Q: What does DFT-PBEsol give for Ag3Cu3Sn2 (No. 25)?
A: The atomic volume is 16.1 Å3/atom.

Q: What does PBEsol+D3 give for Au2KRb (No. 225) ((001) plane strained biaxially by -0.8%)?
A: The atomic volume is 28.0 Å3/atom.

Task: estimate the rigid-ion Morse (force field) result for ZrO2 (P42/nmc) (+1.5% biaxial strain in the (001) plane) (remark: doubtful).
Answer: atomic volume 11.3 Å3/atom
In experiments on unstrained ZrO2 (P42/nmc), the volume is 11.16 Å³/atom (diffraction).

Q: What does SevenNet-0 (machine-learned potential) give for zinc-blende AlP?
A: The atomic volume is 20.8 Å3/atom.

Q: What does DFT-r2SCAN give for Cu2O (No. 225)?
A: The atomic volume is 11.0 Å3/atom.
Experiment gives Cu2O (Pn-3m) a volume of 12.96 Å³/atom (diffraction).

Task: estimate the DFT-PBE result for InAu3O2 (R-3m).
Answer: atomic volume 20.5 Å3/atom

Task: estimate the PET-OMat-S (machine-learned potential) result for SeSn3Te2 (No. 139).
Answer: atomic volume 31.2 Å3/atom

Q: What does DFT-PBEsol give for Bi2Ga3InN6 (No. 157)?
A: The atomic volume is 14.7 Å3/atom.

Task: estimate the DFT (LDA) result for diamond-cubic Ge.
Answer: atomic volume 21.8 Å3/atom
Measurements on it find a volume of 22.64 Å³/atom (298 K, diffraction).

Task: estimate the DFT-PBEsol result for TaVO5 (P21/m) (-3% biaxial strain in the (010) plane).
Answer: atomic volume 12.3 Å3/atom
Measurements on unstrained TaVO5 (Pnma) find a volume of 16.19 Å³/atom (diffraction).

Q: What does PET-MAD-S 1.6+D3(BJ) (machine-learned potential) give for rock-salt AgBr (Fm-3m) (+1% biaxial strain in the (111) plane)?
A: The atomic volume is 23.8 Å3/atom.
In experiments on unstrained AgBr (Fm-3m), the volume is 24.04 Å³/atom (diffraction).

Q: What does DFT-r2SCAN give for PtSn (Pm-3m)?
A: The atomic volume is 18.6 Å3/atom.
As measured, PtSn (P63/mmc) has a volume of 19.78 Å³/atom (diffraction).

Task: estimate the DFT-PBE result for Ga8ScTaTi4 (No. 12).
Answer: atomic volume 16.6 Å3/atom

Q: What does SevenNet-l3i5 (machine-learned potential) give for Ni2P2Th (No. 129) ((100) plane strained biaxially by +1.5%)?
A: The atomic volume is 15.4 Å3/atom.

Q: What does DFT-PBE give for Rh2O3(III)-type In2O3 ((001) plane strained biaxially by -1.5%)?
A: The atomic volume is 12.9 Å3/atom.
In experiments on unstrained In2O3 (R-3c), the volume is 12.61 Å³/atom (diffraction).

Q: What does r2SCAN+D3(BJ)-ATM give for AlLiTe2 (No. 38)?
A: The atomic volume is 26.6 Å3/atom.

Q: What does DFT-PBE give for MgIn2SiO6 (P-6m2)?
A: The atomic volume is 11.8 Å3/atom.

Q: What does DFT-PBEsol give for K2LaLuTe4 (No. 12)?
A: The atomic volume is 35.4 Å3/atom.

Task: estimate the vdW-DF-cx result for AlGa2InSe4 (No. 156).
Answer: atomic volume 25.7 Å3/atom

Task: estimate the PBE+U result for MnO6Se2 (No. 14).
Answer: atomic volume 14.7 Å3/atom

Q: What does DFT-PBE give for MnFe2Co2Ni7 (Pmmm)?
A: The atomic volume is 11.2 Å3/atom.

Q: What does DFT-PBEsol give for Cd4O5Zn (No. 166)?
A: The atomic volume is 12.4 Å3/atom.

Task: estimate the PET-OMat-S (machine-learned potential) result for ReV4W3Zr4 (No. 12) (uniaxial strain ε = -1% along [100]).
Answer: atomic volume 17.5 Å3/atom

Task: estimate the GFN1-xTB (tight binding) result for S4Se4W3Zr (No. 187) ((0001) plane strained biaxially by -2.4%) (remark: doubtful: it relaxed to a cell whose proportions differ from the given one's by over 8%).
Answer: atomic volume 18.3 Å3/atom